First-principles data

| formula | space group | method | remark | cell volume per atom [Å^3/atom] | experimental value |
|---|---|---|---|---|---|
| Co4Ni3 | Immm | r2SCAN | - | 10.6 | - |
| Ru2Ni | Cmcm | r2SCAN | - | 12.5 | - |
| Pt5Ni4Cu | P4/mmm | MACE-MPA-0 (machine-learned potential) | - | 13.5 | - |
| Ag$_2$CrO$_2$ | P-3m1 | PBEsol | - | 12.7 | - |
| CsKAg$_2$F$_6$ | I422 | PBEsol | - | 16.5 | - |
| CdAs$_2$ | P4$_1$2$_1$2 | r²SCAN+D3(BJ) | - | 26.9 | - |
| NbV$_2$B$_6$ | R-3m | SevenNet-l3i5 (machine-learned potential) | - | 8.5 | - |
| Sr$_4$SeTe$_3$ | Cmmm | HSE06 | - | 35.9 | - |
| KHCl$_2$ | C2/m | PET-OMAD-S (machine-learned potential) | - | 30.2 | - |
| Sr$_2$AgGa | Amm2 | r2SCAN | - | 31.6 | - |
| CoNi5 | P-6m2 | PBEsol | - | 10.4 | - |
| Mg$_2$Pt$_5$As$_2$ | P4/mmm | LAK | doubtful: it relaxed to a cell whose proportions differ from the given one's by over 8% | 17.5 | - |
| NiAs-type SnCu | - | PBEsol | - | 18.3 | volume = 19.33 Å³/atom (diffraction) |
| KMgSbCl$_6$ | P312 | PET-OMat-S (machine-learned potential) | - | 31.0 | - |
| NbCuSe2 | P63mc | PET-OMat-S (machine-learned potential) | - | 19.2 | - |
| Zn$_5$STe$_4$ | Imm2 | HSE06 | - | 27.0 | - |